With BLYP, we obtain for Y3Ir2Pd (P4/mmm) an atomic volume of 21.5 Å³/atom.
With r²SCAN+SOC, we obtain for ZrV2Al2 (P4/mbm) an atomic volume of 16.1 Å³/atom.
Calculations on Ta2Li (P21/m) with MACE-MPA-0 (machine-learned potential) yield an atomic volume of 17.6 Å³/atom.
With GGA-PBEsol, we obtain for Mg2SeTe (R-3m) an atomic volume of 22.9 Å³/atom.
With r²SCAN+SOC, we obtain for YZrTe (P4/nmm) an atomic volume of 25.0 Å³/atom.
Calculations on YTiNO2 (I212121) with r²SCAN+D3(BJ) yield an atomic volume of 11.4 Å³/atom.
Calculations on Hf2Ti2Al3 (P6/mmm) with r²SCAN yield an atomic volume of 17.6 Å³/atom.
With MACE-MPA-0 (machine-learned potential), we obtain for CsNaIn2O2 (Cm) an atomic volume of 26.7 Å³/atom.
Calculations on ZrRuNiSi2 (I-4m2) with LDA yield an atomic volume of 14.0 Å³/atom.
Calculations on V5FeRu2 (Cmmm) with HSE yield an atomic volume of 12.6 Å³/atom.
With SevenNet-l3i5 (machine-learned potential), we obtain for HfAs2 (P4/nmm) an atomic volume of 19.0 Å³/atom.
Calculations on LaSc2Ga3 (P4/mmm) (biaxially strained by +0.8% in the (001) plane) with PET-OMAD-S (machine-learned potential) yield an atomic volume of 20.4 Å³/atom.
With LDA, we obtain for Ta4TiVN6 (P-6) an atomic volume of 10.5 Å³/atom.
With GGA-PBEsol, we obtain for Cd5SSe3Te (R3m) an atomic volume of 28.5 Å³/atom.
With HSE06+D3(BJ), we obtain for Hf3Se2 (I4/mmm) an atomic volume of 19.8 Å³/atom.
Calculations on Co2HfGa (P4/mmm) with MACE-MPA-0 (machine-learned potential) yield an atomic volume of 13.6 Å³/atom.
With rVV10, we obtain for PtAlF6 (C2/m) an atomic volume of 12.6 Å³/atom.
With HSE06+D3(BJ), we obtain for CdHgSb4S8 (C2/m) an atomic volume of 23.3 Å³/atom.
Calculations on Ti3HfAl8 (P3m1) with BEEF-vdW yield an atomic volume of 16.3 Å³/atom.
With HSE, we obtain for Cu2CdGeS2Se2 (Fmm2) an atomic volume of 21.7 Å³/atom.
With N12, we obtain for CuHg2AlSe4 (I-42m) an atomic volume of 25.1 Å³/atom.
Calculations on YIrAl4Si2 (P4/mmm) with HSE yield an atomic volume of 17.6 Å³/atom.
Calculations on Nb2VMo (P4/mmm) with r²SCAN yield an atomic volume of 16.2 Å³/atom.
Calculations on Na2HgBr2Cl2 (Cmmm) with PET-OMAD-S+D3(BJ) (machine-learned potential) yield an atomic volume of 24.7 Å³/atom.
Calculations on BaCaIr2Ge6 (Amm2) with MACE-MPA-0 (machine-learned potential) yield an atomic volume of 21.0 Å³/atom.
In experiments on unstrained AgGaS2 (I-42d), the volume is 21.30 Å³/atom (diffraction). Calculations on tetragonal AgGaS2 (uniaxial strain ∥ [110]: +2.4%) with GGA-PBEsol yield an atomic volume of 21.1 Å³/atom.
Calculations on Mo2SSe3 (C2/m) with rVV10 yield an atomic volume of 20.6 Å³/atom.
With vdW-DF-cx, we obtain for BaPt2Cu4 (I4/mmm) an atomic volume of 16.0 Å³/atom.
With PET-OMat-S (machine-learned potential), we obtain for Ba6CoNi2Ge3 (Cm) an atomic volume of 35.9 Å³/atom.
With GGA-PBEsol, we obtain for Ba2PdCuSb2 (P-6m2) an atomic volume of 28.6 Å³/atom.
Calculations on Mg4ZnTe5 (I-4m2) with PET-OMat-S (machine-learned potential) yield an atomic volume of 33.5 Å³/atom.
With GGA-PBEsol, we obtain for MgTlBiCl6 (P312) an atomic volume of 30.3 Å³/atom.